A neutral Au interstitial in Au5Sn (R32) (24-atom cell) was studied in DFT-PBEsol, where its largest shift of a host atom equals 0.785 Å.

the Hf2Ti7(010) surface (Amm2, no. 38) (13.6 Å film) was studied in PET-OMat-S (machine-learned potential), where its surface energy equals 1.8 J/m2.

Within DFT (r2SCAN), CuNiAl2 (P4/mmm, no. 123) (remark: doubtful: it includes the strain energy of another functional's geometry) is found to have an energy of mixing from NiAl and CuAl in the Pm-3m structure of -38.72 meV/atom.

Within DFT-PBEsol, ordered Ge0.25Si0.75 (Cmcm, no. 63) is found to have a theoretical widest gap near the Fermi level of 0.368 eV and a theoretical gap between filled and empty levels of 0.368 eV.

YScAlInN4 (Pmm2, no. 25) was studied in PET-MAD-S 1.6 (machine-learned potential), where its formation energy equals -1.2 eV/atom.

Within r2SCAN+rVV10, the NiAgIn3(11-20) surface (P3m1, no. 156) (9.3 Å film) is found to have a work function of 4.4 eV.

The (11-20) surface of wurtzite InP (P63mc) (6.2 Å film) was studied in HSE06@PBE, where its electron affinity equals 4.0 eV. Experiment gives InP (F-43m) an electron affinity of 4.4 eV (approximate value).

An Au dopant on a Mg site (AuMg) (3-fold site) in Mg2AsI (P3m1, no. 156) (under -0.75% of biaxial strain in the (0001) plane (on the ordered crystal's own axes), 1 in 18) was studied in DFT-PBE (remark: doubtful: it includes the strain energy of another functional's geometry), where its substitution energy equals 1.7 eV.

Cd2Zn3Se2Te3 (R3m) was studied in DFT-PBE (remark: doubtful: the gap is so narrow that the bands may be inverted), where its hole mass (harmonic mean over directions) equals 0.166 m_e.

the CoFe(010) surface (Cmmm, no. 65) (6.0 Å film) was studied in DFT (LDA), where its theoretical band gap equals 0.0 eV. Measurements on bulk CoFe (phase not stated) find a band gap of 0 eV (metallic, no gap).

The (100) surface of PtBi2 (I4/mmm) (8.5 Å film) was studied in LDA (VWN), where its density of states within about 0.2 eV of the Fermi level equals 0.494 states/eV per atom.

Within DFT (r2SCAN), a 2D slab of MgIn2Se4 (magnesium indium selenide) (R-3m, no. 166) (2 layers) is found to have an electron effective mass of 0.15 m_e.

Within DFT (LDA), a 2D slab of CdCl2 (cadmium chloride) (R-3m, no. 166) (2 layers) is found to have an ionization potential of 8.3 eV.

Within PBE+D3(BJ), a 2D slab of ordered W0.75Mo0.25S0.25Te1.75 (Pm, no. 6) (1 layer) is found to have a mean distance to the nearest neighbour of 2.679 Å, a height between the outermost atoms of 10.62 Å, a lattice constant a of 3.423 Å and a lattice constant b of 6.166 Å.

the TiVGeSi3(100) surface (C2, no. 5) (4.1 Å film) was studied in DFT-PBE, where its work function equals 4.2 eV.

I substituting for Se in Hf2ZrS5Se (P3m1) (1 in 4) was studied in DFT (r2SCAN) (remark: doubtful), where its net spin moment of the cell equals 0.319 μB and its largest spin moment on one atom equals 0.036 μB.

Within DFT-PBE, the B1 hafnium nitride(001) surface (9.1 Å film) is found to have a surface energy of 1.5 J/m2.

A neutral Ti vacancy in beta-Ti3Au (Pm-3n) (32-atom cell, Ti-rich) was studied in MACE-MPA-0 (machine-learned potential), where its formation energy equals 2.1 eV.

Within MACE-MPA-0 (machine-learned potential), the neutral Si vacancy (VSi) (4-fold site) in OsSi (osmium monosilicide) (R3, no. 146) (under +1% of biaxial strain in the (111) plane, 32-atom cell, Si-rich) is found to have a formation energy of 2.1 eV.

the fluorite-type nickel disilicide(111) surface (9.3 Å film) was studied in vdW-DF-cx, where its work function equals 4.5 eV. In the lab, NiSi2 (Fm-3m) shows a work function of 5.03 eV.

TiNiGeSi (Pmn21) was studied in SevenNet-0 (machine-learned potential), where its formation energy equals -0.5 eV/atom.

Within rSCAN, a neutral H interstitial (H_i) in MgPb3I8 (P2/m, no. 10) (24-atom cell, from the pure elements) (remark: doubtful: it includes the strain energy of another functional's geometry) is found to have a formation energy of 2.2 eV.

Within DFT-PBEsol, the ordered Al0.75In0.25P0.5Sb0.5(010) surface (Cm, no. 8) (4.2 Å film) is found to have an ionization potential of 5.3 eV.

Within PET-OMAD-S (machine-learned potential), the (110) surface of SnSi2 (Imma) (7.7 Å film, hydrogen-capped) is found to have a surface energy relative to the bulk and H2 molecules of 0.189 J/m².

Within DFT (LDA), a 2D slab of 4H-tin disulfide (3 layers) is found to have a theoretical band gap of 1.2 eV. In experiments on bulk SnS2 (4-layer polytype, P63mc), the band gap is 2.22 eV (optical absorption).

Within PET-OMAD-S (machine-learned potential), AlB2-type hafnium diboride is found to have a volume of 10 Å³/atom. Measurements on HfB2 (P6/mmm) find a volume of 9.90 Å³/atom (diffraction).

A Cl dopant on an O site (ClO) (next to 2 Ge and 1 Si) in ordered Ge0.5Si0.5O2 (Cmmm, no. 65) (1 in 16) was studied in DFT-PBE, where its substitution energy equals 6.8 eV.

Within DFT (LDA), LaSi2NbO8 (I-4m2, no. 119) is found to have an elastic constant C44 of 59.41 GPa, a Poisson's ratio (Hill average) of 0.341, a longitudinal speed of sound in a polycrystal of 7.686 km/s, a transverse speed of sound in a polycrystal of 3.773 km/s and an elastic Debye temperature of 558.9 K.

Cl substituting for Se in Ge4SSeTe2 (Pm) (1 in 4) was studied in optB88-vdW (remark: doubtful: it includes the strain energy of another functional's geometry), where its substitution energy equals 0.1 eV.

Within PBE+D3(BJ), InGaSe3 (R3m) is found to have a volume of 25 Å³/atom.

The (100) surface of Al4N3F3 (C2) (4.1 Å film) was studied in DFT-PBE, where its mean distance to the nearest neighbour equals 1.874 Å, its distance between the film's outermost nuclei equals 3.173 Å and its shortest distance between two atoms equals 1.821 Å.

Within DFT-PBEsol, the Cu2AsBr(11-20) surface (P3m1, no. 156) (3.5 Å film) is found to have a work function of 4.9 eV.